- Ti2Ni2Cu2InAl (P-4m2), neutral Cu-on-Ti antisite (14-fold site), 32-atom cell: DFT-HSE06 mean density of states in a window of roughly ±0.4 eV centred on EF 0.338 states/eV per atom
- Al₇Ti (No. 12), tantalum-for-titanium substitution (TaTi), 1 out of 9: DFT-PBEsol a-axis length 4.982 angstrom, lattice constant b 2.875 angstrom, length of lattice vector c 18.26 angstrom, ⟨dNN⟩ (dopant site, 12-fold coordination) 2.834 angstrom, volume change per atom 0.141 %
- B-type scandia, ruthenium-for-scandium substitution (RuSc) (site 2 of 3), 1 out of 12: DFT-r2SCAN theoretical largest energy gap near the Fermi level 1.304 eV, theoretical HOMO-LUMO gap 1.304 eV; vs observed: undoped Sc2O3 (Ia-3): band gap = 6.3 eV
- YSiTe3, neutral Y vacancy in a sheet, 40-atom cell: DFT-HSE06 theoretical largest energy gap near the Fermi level 1.151 eV, net μ_spin per cell 3 μ_B, maximum site-projected spin moment 0.246 μ_B
- Cu₃AsS₄ (No. 215), cadmium-for-copper substitution (CdCu), 1 out of 12: PBEsol+D3(BJ) mean density of states in a window of roughly ±0.4 eV centred on EF 0.351 states/eV per atom
- CdSr₂O₃ (No. 44), gallium-for-cadmium substitution (GaCd), 1 out of 5: PET-OMAD-S (machine-learned potential) substitutional energy -1.06 eV
- GaZn₃Sr₄ (No. 25), neutral zinc vacancy (VZn) (site 3 of 3), 32-atom cell, chemical potentials of the pure elements: rev-vdW-DF2 (remark: doubtful: it includes the strain energy of another functional's geometry) energy of formation 0.80 eV
- (110) InFeTi₂ surface (No. 123), thickness t = 6.1 Å: DFT (LDA) mean density of states in a window of roughly ±0.2 eV centred on EF 1.109 states/eV per atom
- wurtzite indium phosphide: DFT-HSE06 theoretical band gap 1.47 eV; vs observed: InP (P63mc): band gap = 1.42 eV (nanostructure, 300 K, photoluminescence)
- (110) Zn₄VTi surface (No. 123), thickness t = 5.8 Å: WC (remark: doubtful: it includes the strain energy of another functional's geometry) surface formation energy 2.20 J/m²
- Co2Ni3Cu (P-3m1): DFT-r2SCAN formation energy per atom 0.04 eV/atom
- K3TaSeTe3 (R3m), Sb substituting for Te, 1 in 12: DFT-r2SCAN net μ_spin per cell 1 μ_B, maximum site-projected spin moment 0.314 μ_B
- CuBC₄N₄ (copper(I) tetracyanoborate) (No. 215), tellurium-for-copper substitution (TeCu), 1 out of 4: DFT-PBEsol substitutional energy 3.43 eV
- Li₂O (lithium oxide) (No. 136), (100) surface plane, thickness t = 10.7 Å: DFT-r2SCAN CBM depth below vacuum 0.80 eV
- AlAsSiS, sheet: DFT (LDA) (remark: doubtful) CBM depth below vacuum 4.00 eV
- HfTe3 (P-1): rVV10 average volume per atom 30.3 Å3/atom
- Pd₃IrSc₂Si₄ (No. 115), neutral silicon antisite on the palladium site (SiPd) (5-fold site), 40-atom host supercell: DFT-r2SCAN mean outward relaxation of the nearest neighbours around the defect 0.010 angstrom, maximum host-atom displacement 0.081 angstrom
- (100) Ruddlesden-Popper Cd₂Rb₃Cl₇ surface, thickness t = 7.8 Å: DFT (LDA) surface formation energy 0.26 J/m²
- Co4Ga3Ge (P4/mmm), (110) surface, 4.0 Å film: DFT-PBEsol mean density of states in a window of roughly ±0.2 eV centred on EF 1.377 states/eV per atom, spin polarization near EF -42.95 %, maximum site-projected spin moment 0.877 μ_B
- Al₄Ga₃N₇ (No. 12), neutral gallium vacancy (VGa) (site 2 of 2), 42-atom host supercell: DFT-HSE06 theoretical largest energy gap near the Fermi level 3.211 eV, theoretical HOMO-LUMO gap 0.000 eV, net μ_spin per cell 3 μ_B, maximum site-projected spin moment 0.303 μ_B
- CrAl (Imma), (110) surface, 3.7 Å film: TASK electron work function 4.00 eV
- MoGd₆O₁₂ (No. 148): AM05+U maximum site-projected spin moment 6.859 μ_B
- Sc₄Y₃N₇ (No. 166), neutral scandium vacancy (VSc) (site 2 of 2), 42-atom host supercell: DFT-PBEsol (remark: doubtful: it relaxed to a cell whose proportions differ from the given one's by over 8%) theoretical largest energy gap near the Fermi level 0.287 eV, theoretical HOMO-LUMO gap 0.000 eV
- InYb₂Ge₂ (No. 127): DFT-r2SCAN (remark: doubtful: two programs disagree under PBEsol) mean density of states in a window of roughly ±0.4 eV centred on EF 4.542 states/eV per atom
- Ni₂Ru₂MoTaSi₆ (No. 8): DFT-PBEsol mean density of states in a window of roughly ±0.4 eV centred on EF 0.428 states/eV per atom, mixing energy relative to TaRuNiSi₃ and MoRuNiSi₃ in the R3m structure 2.931 meV/atom
- InHf₄Te₈ (No. 166), neutral hafnium vacancy (VHf) (site 2 of 2), 26-atom cell, chemical potentials of the pure elements: PET-OMat-S (machine-learned potential) energy of formation 3.68 eV
- (100) Ag₃W₅ surface (No. 71), thickness t = 5.0 Å: EAM (force field) (remark: doubtful: the cell's symmetry or starting geometry may have kept it from a lower structure) surface formation energy 2.12 J/m²
- Au2LiPO4 (I-4): DFT-PBEsol mean density of states in a window of roughly ±0.4 eV centred on EF 0.429 states/eV per atom, maximum zone-centre vibrational frequency of the computational cell 934.2 cm-1
- ordered Hf₀.₂Ti₀.₈S₀.₈Se₁.₂ (No. 156): HSE06+D3(BJ) mean density of states in a window of roughly ±0.4 eV centred on EF 0.166 states/eV per atom, arithmetic mean of the Voigt and Reuss shear moduli 36.51 GPa, Hill-averaged Young's modulus 87.01 GPa, elastic stiffness c11 142.6 GPa, elastic stiffness c12 27.01 GPa, elastic stiffness c13 13.49 GPa
- GaSF (No. 58), freestanding sheet, layer count 1: HISS electron band mass 0.35 mₑ
- (101) Al₅Ni₂PtCo₂ surface (No. 123), thickness t = 5.5 Å: DFT-HSE06 net magnetization 0.37 μB per atom
- InRh₂Mn (No. 123), neutral manganese antisite on the indium site (MnIn), biaxially strained by -1% in the (001) plane, cell of 32 atoms: DFT-PBEsol mean density of states in a window of roughly ±0.4 eV centred on EF 0.662 states/eV per atom, spin polarization near EF 65.21 %, net μ_spin per cell 37.79 μ_B, maximum site-projected spin moment 3.795 μ_B